DFT results

- La2O2Se (#164), under biaxial strain of +0.5% in the (10-10) plane: HSE06@PBE calculated smallest direct gap 3.910 eV
- Si2CO6 (C222): rSCAN calculated smallest direct gap 6.839 eV
- ScYGaN3 (Cm): DFT-PBE calculated smallest direct gap 1.803 eV
- GaN: DFT (LDA) calculated smallest direct gap 1.724 eV [observed: band gap 3.5 eV (wurtzite, 300 K)]
- MgS (#186), under biaxial strain of -2.4% in the (0001) plane: DFT (r2SCAN) calculated smallest direct gap 4.358 eV
- Li2TaNbS6 (#146), +2% (0001) biaxial strain, out-of-plane dimension fixed: HSE06@PBE calculated smallest direct gap 1.975 eV
- Ca2ZrHfO6 (#87): PBEsol0 calculated smallest direct gap 6.204 eV
- SnGe3Se2S2 (#6), +3% (001) biaxial strain, out-of-plane dimension fixed: HSE06@PBE calculated smallest direct gap 1.633 eV
- MgHgSeTe (#25): GW (G₀W₀@PBE) calculated smallest direct gap 1.045 eV
- α-AlF3, sheared by +1.5% between the [1-100] and [11-20] axes: DFT (LDA) calculated smallest direct gap 8.065 eV [observed: unstrained AlF3 (R-3c): band gap 11.0 eV (approximate value)]
- CsLiTa2O6 (#225): hybrid DFT (HSE06) calculated smallest direct gap 3.445 eV
- ZnS (#160), under an applied pressure of 12 GPa: DFT-PBE calculated smallest direct gap 2.968 eV [observed: ZnS (zincblende, F-43m) at ambient pressure: band gap 3.8 eV (direct)]
- TlAlPAs (P3m1): hybrid DFT (HSE06) calculated smallest direct gap 0.277 eV
- SrCaTi2O6 (#121): PBE+U calculated smallest direct gap 2.539 eV
- Ga3PAsSb (#44): DFT (LDA) calculated smallest direct gap 0.288 eV
- calcite-type SrCO3, [1-100] axis strained uniaxially by -1.5%: SCAN calculated smallest direct gap 5.367 eV
- SnSi2Ge3 (#44), [010] axis strained uniaxially by -1%: hybrid DFT (HSE06) calculated smallest direct gap 1.144 eV
- MgZnF4 (Cmmm), -2.25% biaxial strain in the (001) plane, other dimensions held: HSE06@PBE calculated smallest direct gap 7.989 eV
- SnPtS4 (P2/m): PBE+D3(BJ) calculated smallest direct gap 1.117 eV
- ordered Zr0.5Ti0.5O2 (#8), under biaxial strain of -1.2% in the (010) plane: AM05 calculated smallest direct gap 3.018 eV [observed: unstrained Zr0.5Ti0.5O2 (alloy, Pbcn): band gap 3.65 eV (diffuse reflectance at room temperature)]
- ordered MoSe0.25Te1.75 (#6), under biaxial strain of +3% in the (001) plane: HSE06@PBE calculated smallest direct gap 1.154 eV
- Ag2P2Te3S3 (#8): DFT-PBE calculated smallest direct gap 0.779 eV
- TlIn2P3 (#156), [1-100] axis strained uniaxially by +1.5%: DFT (r2SCAN) calculated smallest direct gap 0.223 eV
- AlN, uniaxial strain ∥ [1-100]: +1%, transverse dimensions constant: DFT (LDA) calculated smallest direct gap 4.087 eV [observed: unstrained AlN (wurtzite, P63mc): band gap 6.2 eV (300 K, direct)]